Ca2AuN [No. 63]; PBEsol; a-axis lattice constant: 3.488 Å; b-axis length: 18.05 Å; lattice parameter c: 4.892 Å; crystal density: 6.278 g/cm3; mean nearest-neighbour distance: 2.500 Å; minimum nearest-neighbour distance: 2.373 Å; vs experimental value: a = 3.581, b = 18.064, c = 4.919 Å (diffraction, on the paper's own axes)
Sb2Te3, neutral V(Te) center (6-fold site) in a sheet, in-plane strain εxx = εyy = -2%, 45 atoms per cell; RPBE; electron work function: 4.13 eV
Ni3Fe, (111)-oriented slab, approx. thickness 8 Å, Pt instead of the outermost Ni; PBE; average DOS within approximately ±0.2 eV of the Fermi level: 0.764 states/eV per atom; near-EF spin polarization: -56.92 %; highest spin magnetic moment among all atomic sites: 2.914 Bohr magnetons
ordered Ge0.5Si0.5C [No. 156], neutral Ge(C) center (next to 4 Si), 32-atom cell, μi = μi(pure element); PBEsol; energy of formation: 4.36 eV
Re2Cr(0001) surface [No. 164], thickness t = 19.7 Å; PBEsol (remark: doubtful); electron work function: 5.12 eV
Ru2Al3, (001)-oriented slab, approx. thickness 14 Å, Ti instead of the outermost Al; PBEsol; mean nearest-neighbour distance: 2.535 Å; height difference Δz between the highest and lowest atoms: 12.80 Å; minimum distance d_min from a substitution site to any atom in the rest of the slab: 2.508 Å
TiNiCu(110) surface [No. 107], thickness t = 11.1 Å; PBEsol; electron work function: 4.62 eV
SnGe2 [P-3m1], (11-20) surface, 6.4 Å film, hydrogen-capped; PBE; electron affinity (EA): 3.77 eV
NbSiC2 [R3m]; PET-OMAD-S (machine-learned potential); incompressibility: 196 GPa
Mg3AlScO6 [No. 8]; r2SCAN; theoretical bandgap: 3.28 eV
ordered Ta0.5Nb0.5N [No. 44], neutral V(Nb) center, 36-atom cell, μi = μi(pure element); MACE-MPA-0 (machine-learned potential); energy of formation: 1.72 eV
ordered W0.2Mo0.8C(010) surface [No. 38], thickness t = 14.5 Å; PBEsol; average DOS within approximately ±0.2 eV of the Fermi level: 0.358 states/eV per atom
fct CoPt(110) surface, thickness t = 5.7 Å; rVV10; total magnetic moment per atom: 1.23 μB/atom
PtNiSi2(010) surface [No. 31], thickness t = 5.4 Å; PET-OMat-S (machine-learned potential); surface energy per unit area: 1.59 J m-2
phenacite-type Ge3N4(0001) surface, thickness t = 6.2 Å; PBE+D3; ionization potential: 6.17 eV
Al2B2PN3 [No. 156]; PBE (remark: doubtful: the cell and its end members may not have kept one structure); enthalpy of mixing ΔH_mix from the P3m1 end members AlBN2 and AlBP2: -17.80 meV atom⁻¹
YSc2N3 [Immm], (010) surface, 6.9 Å film; PBEsol; electron affinity (EA): 3.29 eV
TiSiO4(100) surface [No. 65], thickness t = 15.6 Å; LDA; electron affinity (EA): 6.98 eV
ordered In0.5Ga0.5Se [No. 186], atomically thin sheet, 4 monolayers; PBE+D3(BJ); theoretical minimum vertical band gap: 0.689 eV
ordered Mg0.5Zn0.5O [No. 156], La(Mg) center (site 2 of 2), doped with 25% lanthanum; PBE; a-axis lattice constant: 3.349 Å; lattice parameter c: 10.95 Å; average distance from the dopant site to its 4 nearest neighbors: 2.375 Å; per-atom volume change ΔV/V0: 8.415 %
Ba3HfO5 [No. 140]; SevenNet-0 (machine-learned potential); isotropic shear modulus μ (Hill approximation): 25.90 GPa; isotropic Young's modulus in the Voigt–Reuss–Hill (VRH) scheme: 67.43 GPa; elastic stiffness coefficient c11: 89.91 GPa; elastic stiffness coefficient c12: 27.82 GPa; elastic stiffness coefficient c13: 44.26 GPa; elastic stiffness coefficient c33: 104.6 GPa
CsOs2O6 [No. 141], K(Cs) center, substitution level 1/4; PBEsol; average DOS within approximately ±0.4 eV of the Fermi level: 0.564 states/eV per atom
ε-Au3In(100) surface, thickness t = 9.4 Å; PBE+D3(BJ); electron work function: 4.69 eV
TaMo2ReS8 [Pmm2], Br substituting for S (next to 1 Mo and 2 Ta), 1 in 16; r2SCAN+D3(BJ); substitutional energy: 0.14 eV